DFT results

When NaBiS2 (P4/mmm) is calculated with DFT-LDA, the mean atomic volume is 22.3 Å^3/atom.
We ran DFT (PBEsol) on GePt8Si7 (Pm, No. 6) and found that its mean atomic volume is 15.1 Å^3/atom.
We ran MACE-MPA-0 (machine-learned potential) on indium digermanate (Fd-3m, No. 227) (-1.2% uniaxial strain parallel to [111]) and found that its mean atomic volume is 10.9 Å^3/atom. As measured, unstrained In2Ge2O7 (C2/m) has a volume of 12.54 Å³/atom (diffraction).
We ran DFT (PBEsol) on Pd3TeO6 (R3) and found that its mean atomic volume is 12.2 Å^3/atom.
When Hf2S2Se4Zr (Cm, No. 8) (external pressure of 2 GPa) is calculated with r²SCAN+D3(BJ), the mean atomic volume is 23.1 Å^3/atom.
We ran MACE-MPA-0+D3(BJ) (machine-learned potential) on ferroelectric LiNbO3 (R3c) (-1% uniaxial strain along [1-100]) and found that its mean atomic volume is 10.8 Å^3/atom. Experiment gives unstrained LiNbO3 (R3c) a volume of 10.62 Å³/atom (293 K, diffraction).
We ran DFT (PBEsol) on GaGeTa3V3 (R3, No. 146) (under biaxial strain of +0.75% in the (10-10) plane) and found that its mean atomic volume is 15.1 Å^3/atom.
When CuNi2O4 (Fd-3m, No. 227) (under biaxial strain of -0.8% in the (001) plane) is calculated with MACE-MPA-0 (machine-learned potential), the mean atomic volume is 10.0 Å^3/atom.